Calculated properties

GePb5C2 (R3m) was studied in DFT-HSE06, where its volume equals 25.1 A^3/atom.

Within PET-OMat-S (machine-learned potential), GaZnAu2Sr (I-4m2, tetragonal) is found to have a volume of 22.3 A^3/atom.

Within Stillinger-Weber (force field), ordered Hg0.75Zn0.25S0.25Te0.75 (Amm2, orthorhombic) is found to have a volume of 29.7 A^3/atom.

TiLi2N2 (P-3m1, trigonal) (+1.2% uniaxial strain along [1-100]) was studied in DFT-PBEsol, where its volume equals 8.7 A^3/atom.

B2 CoFe (Pm-3m) (-2% biaxial strain in the (111) plane) was studied in DFT-PBEsol, where its volume equals 10.7 A^3/atom. Measurements on unstrained CoFe (Pm-3m) find a volume of 11.66 Å³/atom (diffraction).

ordered Hg0.5Zn0.5SiP2 (I-4, tetragonal) was studied in PET-MAD-S 1.6+D3(BJ) (machine-learned potential), where its volume equals 19.7 A^3/atom.

Within PET-OMat-S (machine-learned potential), wurtzite cadmium selenide (+1% biaxial strain in the (10-10) plane) is found to have a volume of 30.2 A^3/atom. Experimentally, unstrained CdSe (P63mc) has a volume of 28.05 Å³/atom (diffraction).

Within DFT-HSE06, Al2FeSi (P63/mmc, hexagonal) is found to have a volume of 12.9 A^3/atom.

SrP (P-6m2) was studied in optB86b-vdW, where its volume equals 28.1 A^3/atom. Experimentally, SrP (P-62m) has a volume of 28.14 Å³/atom (diffraction).

CdPd2Pt2 (Immm, orthorhombic) was studied in DFT-r2SCAN, where its volume equals 15.8 A^3/atom.

Zn6ZrMg2 (P6/mmm, hexagonal) was studied in DFT-HSE06, where its volume equals 17.2 A^3/atom.

Within HISS, Ir3Ge (I4/mcm, tetragonal) is found to have a volume of 13.9 A^3/atom.